{"formula": "AlGa5P6", "sg": "Cm", "xc": "DFT (PBE)", "calculated smallest direct gap [eV]": 1.848}
{"formula": "GeF2", "sg": "P212121", "case": "-0.5% biaxial strain in the (100) plane", "xc": "GLLB-SC", "calculated smallest direct gap [eV]": 6.744}
{"formula": "rhombohedral K2Sn2O3", "xc": "r2SCAN meta-GGA", "calculated smallest direct gap [eV]": 1.348}
{"formula": "AlGaO3", "sg": "R-3", "case": "-3% biaxial strain in the (0001) plane", "xc": "DFT (PBE)", "calculated smallest direct gap [eV]": 4.612, "experimental value": "AlGaO3 (alloy, R-3c): band gap = 6.45 eV (film, XPS energy-loss onset)"}
{"formula": "MgSnS2", "sg": "P4/nmm, No. 129", "case": "under 4 GPa", "xc": "r2SCAN+rVV10", "calculated smallest direct gap [eV]": 1.454}
{"formula": "K2BiNbO6", "sg": "Fm-3m", "xc": "HSE06@PBE", "calculated smallest direct gap [eV]": 1.833}
{"formula": "BaSrHf2O6", "sg": "P4/mmm, No. 123", "xc": "HSE06 hybrid DFT", "calculated smallest direct gap [eV]": 5.473}
{"formula": "wurtzite gallium(III) arsenide", "sg": "P6_3mc, No. 186", "case": "ε_biax = -2% in the (10-10) plane", "xc": "HSE06@PBE", "calculated smallest direct gap [eV]": 1.166, "experimental value": "unstrained GaAs (zincblende, F-43m): band gap = 1.43 eV"}